Calculated properties

PBE+U gives MnAg<sub>4</sub>O<sub>3</sub> (space group Ama2) an average volume per atom of 15.8 Å3/atom. DFT (r2SCAN) gives V<sub>3</sub>CsSbO<sub>9</sub> (space group Pmn2<sub>1</sub>) a highest spin magnetic moment among all atomic sites of 1.110 μB. DFT (PBE) gives IrMoSi (space group F-43m) (remark: doubtful) a mean carrier speed at the Fermi energy of 3.452 10⁵ m/s. PET-MAD-S 1.6+D3(BJ) (machine-learned potential) gives LuNaO<sub>2</sub> (space group R-3m) an average volume per atom of 12.7 Å3/atom. In the lab, PdSb2 (Pa-3) shows a volume of 22.45 Å³/atom (diffraction). DFT-LDA predicts that pyrite-type PdSb<sub>2</sub> has an average volume per atom of 22.0 Å3/atom. Measurements on AlFe2O4 (Fd-3m) find a = 8.31 Å (powder XRD). DFT (PBEsol) gives AlFe<sub>2</sub>O<sub>4</sub> spinel a lattice constant a of 8.248 angstrom, a crystal density of 4.799 g/cm^3 and an average nearest-neighbor distance of 1.866 angstrom. r2SCAN+D3(BJ)-ATM gives V<sub>2</sub>NbTaO<sub>10</sub> (space group Pm) (+1.2% biaxial strain parallel to (100)) a calculated band gap E<sub>g</sub> of 1.95 eV. DFT-LDA predicts that ordered Ge<sub>0.5</sub>Si<sub>0.5</sub>O<sub>2</sub> (space group P321) has an effective mass of electrons of 0.86 m_e. PBE+D3(BJ) gives SnSSe (space group C2/m) (-1% uniaxial strain along [010]) an energy relative to the unstrained structure of 0.772 meV atom⁻¹ and a σ<sub>uniaxial</sub> (tensile > 0) of -1.034 GPa. revTPSS predicts that WC-type NbN (space group P-6m2) (-1.2% biaxial strain in the (10-10) plane) has a density of states N(E) averaged over approximately E<sub>F</sub> ± 0.2 eV of 0.107 states/eV per atom, an energy relative to the unstrained structure of 7.509 meV atom⁻¹ and a mean in-plane stress σ<sub>∥</sub> (positive = tensile) of -9.113 GPa. PBE+D3(BJ) gives ordered WSe<sub>1.25</sub>Te<sub>0.75</sub> (space group Cm) a smallest first-neighbour distance of selenium of 2.528 angstrom and a first-shell Se bond distance (max.) of 2.553 angstrom. PBE+D3(BJ) gives AsNbS<sub>4</sub> (space group Cm) an average volume per atom of 20.0 Å3/atom. DFT (PBEsol) gives Ta3C2Si (space group P63/mmc) a formation enthalpy of -0.62 eV/atom. PBE0 predicts that SnNiLa<sub>2</sub>O<sub>6</sub> (space group P2<sub>1</sub>/c) (ferromagnetic) has a calculated band gap E<sub>g</sub> of 5.13 eV. DFT (r2SCAN) gives Y2ScIn3N6 (space group C2) (+0.8% uniaxial strain along [001]) a calculated direct gap E<sub>g</sub>,dir of 1.764 eV. In experiments on Hg4Pt (Im-3m), the formation enthalpy is -9.1 kcal/mol. DFT-LDA predicts that Hg<sub>4</sub>Pt (space group Im-3m) has a formation enthalpy of 0.14 eV/atom.